Ge3C [P-4m2]
functional: DFT (PBE)
formation energy: 0.53 eV per atom

rock-salt NaI
functional: DFT (PBE)
bulk modulus: 15 GPa
experiment: bulk modulus = 15 GPa (cubic, polycrystal, 293 K)

ordered In0.5Al0.5P [P3m1]
functional: SCAN
calculated smallest direct gap: 2.025 eV
experiment: In0.5Al0.5P (alloy, F-43m): smallest direct gap = 2.61 eV (film, 6e+17 carriers per cm³, p-type cladding layer in laser structure, photoreflectance)

LiC [Immm], -0.8% biaxial strain in the (001) plane
functional: WC
calculated band gap: 2.91 eV

TiRu [Pm-3m], on the lattice of VRu
functional: DFT (PBEsol)
electron-phonon coupling constant λ: 0.140
electrons' mean free path at 300 K: 37.35 nm

MoSi2-type Ti2Pd [I4/mmm], +1.5% biaxial strain in the (001) plane
functional: MEAM (force field)
remark: doubtful: it relaxed to a cell whose proportions differ from the given one's by over 8%; without LO-TO splitting
highest zone-center phonon: 267 cm⁻¹

vacancy-ordered double perovskite Cs2SnCl6 [Fm-3m], at 1.5 GPa
functional: PET-OMAD-S (machine-learned potential)
mean lattice thermal conductivity at 300 K: 0.721 W/(m K)
mean lattice thermal conductivity at 300 K with a single isotope of each element: 0.724 W/(m K)

shandite Ni3Sn2S2
functional: PW91
volume: 16.9 Å³ per atom
experiment: volume = 16.19 Å³/atom (diffraction)

TaIrRh2 [P4/mmm]
functional: PET-OMAD-S (machine-learned potential)
volume: 14.3 Å³ per atom

ordered Cd0.5Zn0.5Te [P-4m2]
functional: PET-OMAD-S (machine-learned potential)
volume: 31.0 Å³ per atom

NbSiAs [P4/nmm], -3.6% biaxial strain in the (001) plane, other dimensions held
functional: PET-OMat-S (machine-learned potential)
energy relative to the unstrained cell: 53.40 meV/atom
mean in-plane stress, positive in tension: -15.96 GPa

LiAsCl6 [R-3]
functional: HSE06@PBE
calculated smallest direct gap: 2.509 eV

Sc2AlN3 [P-3m1]
functional: DFT (PBEsol)
lowest optical phonon at the zone centre (negative if imaginary): 185.7 cm⁻¹
mean lattice thermal conductivity at 300 K: 22.84 W/(m K)
lattice thermal conductivity across the c axis at 300 K: 23.36 W/(m K)
lattice thermal conductivity along the c axis at 300 K: 21.78 W/(m K)
mean lattice thermal conductivity at 300 K with a single isotope of each element: 22.84 W/(m K)

In2AlAs3 [P3m1]
functional: GW (G0W0 from PBE)
calculated band gap: 0.81 eV

Pd2CuSb [P3m1]
functional: DFT (PBEsol)
remark: without LO-TO splitting
highest zone-center phonon: 229 cm⁻¹

α-CsHF2 [I4/mcm]
functional: DFT (r2SCAN)
volume: 18.2 Å³ per atom

B2 AuY [Pm-3m]
functional: AM05
volume: 22.4 Å³ per atom
experiment: volume = 22.54 Å³/atom (diffraction)

rock-salt MgSe [Fm-3m]
functional: DFT (PBEsol)
lattice constant a: 5.450 Å
density: 4.239 g/cm³
mean distance to the nearest neighbour: 2.725 Å
shortest distance from Mg to another atom: 2.725 Å
experiment: a = 5.451 Å (NaCl type), density = 4.2 g/cm³ (rock salt)

B11 TiAu [P4/nmm]
functional: DFT (PBEsol)
elastic Debye temperature: 315.0 K

alpha-BeSO4, (001) plane strained biaxially by -2.4%
functional: DFT (LDA)
energy relative to the unstrained cell: 2.593 meV/atom
mean in-plane stress, positive in tension: -1.093 GPa

B2 MgAg [Pm-3m], at 5 GPa
functional: PET-MAD-S 1.6 (machine-learned potential)
remark: without LO-TO splitting
highest zone-center phonon: 236 cm⁻¹

Bi [P63/mmc]
functional: PET-OMat-S (machine-learned potential)
volume: 31.0 Å³ per atom
experiment: Bi (R-3m): volume = 35.07 Å³/atom (78 K, diffraction)

NaPb3 [Pm-3m]
functional: PBE+D3(BJ)
density of states within about 0.2 eV of the Fermi level: 0.503 states/eV per atom

LuPd2Sn [Fm-3m]
functional: DFT (PBEsol)
elastic constant C44: 48.47 GPa
Poisson's ratio (Hill average): 0.389
longitudinal speed of sound in a polycrystal: 3.890 km/s
transverse speed of sound in a polycrystal: 1.658 km/s
elastic Debye temperature: 212.3 K
experiment: Debye temperature = 246 K (cubic L21 Heusler, ceramic, calorimetric, relaxation calorimetry)